Calculated properties

According to DFT-HSE06, Cs2Hg6S7 (P42nm) has a calculated minimum direct band gap of 1.53 eV, a calculated SOC-corrected band gap of 1.52 eV and a calculated direct band gap with SOC of 1.52 eV. In the lab, it shows a band gap of 1.64 eV (direct) and a band gap of 1.63 eV (tetragonal).

According to DFT-HSE06, PdPoBr2 (P2_1/m, no. 11) has a calculated minimum direct band gap of 1.41 eV, a calculated SOC-corrected band gap of 0.81 eV and a calculated direct band gap with SOC of 1.20 eV.

At the DFT-HSE06 level, TlAgO(SeO4) (C2/c, no. 15) shows a calculated minimum direct band gap of 2.04 eV, a calculated SOC-corrected band gap of 1.91 eV and a calculated direct band gap with SOC of 1.99 eV.

According to GW (G0W0 from r2SCAN), Ca2SnO4 (Pbam, no. 55) has a calculated minimum direct band gap of 5.20 eV, a renormalisation factor Z at the valence-band maximum of 0.78, a QP weight at the CBM of 0.84, a calculated SOC-corrected band gap of 5.17 eV and a calculated direct band gap with SOC of 5.20 eV. Experiment gives it a band gap of 5.05 eV.

At the DFT-HSE06 level, NaScGe2O6 (C2/c) shows a calculated minimum direct band gap of 5.69 eV and a calculated SOC-corrected band gap of 5.63 eV.

At the DFT-r2SCAN level, RaMnS3 (P6_3/mmc, no. 194) shows a calculated minimum direct band gap of 0.37 eV and a calculated SOC-corrected band gap of 0.38 eV.

According to GW (G0W0 from r2SCAN), NdNbO4 (C2/c) (remark: 4f levels left out) has a calculated minimum direct band gap of 5.89 eV, a renormalisation factor Z at the valence-band maximum of 0.76 and a QP weight at the CBM of 0.81.

At the DFT-HSE06 level, SrCu4TiO(PO4)4 (P42_12, no. 90) shows a calculated minimum direct band gap of 4.27 eV.

According to GW (G0W0 from r2SCAN), In2Se3 (Imm2, no. 44) has a calculated minimum direct band gap of 1.46 eV, a renormalisation factor Z at the valence-band maximum of 0.74, a QP weight at the CBM of 0.78, a calculated SOC-corrected band gap of 1.41 eV and a calculated direct band gap with SOC of 1.44 eV. In the lab, In2Se3 (alpha (3R), rhombohedral layered, R3m) shows a band gap of 1.25 eV (300 K, scanning tunnelling spectroscopy). In the lab, In2Se3 (phase not stated) shows a smallest direct gap of 1.42 eV (direct).

According to DFT-HSE06, AcRh2O6 (P-31m, no. 162) has a calculated minimum direct band gap of 0.52 eV.

According to DFT-HSE06, EuY2TaO7 (Cmcm, no. 63) has a calculated minimum direct band gap of 3.15 eV.

According to DFT-HSE06, KAg3Mg4F12 (Im-3, no. 204) has a calculated minimum direct band gap of 4.59 eV and a calculated SOC-corrected band gap of 4.50 eV.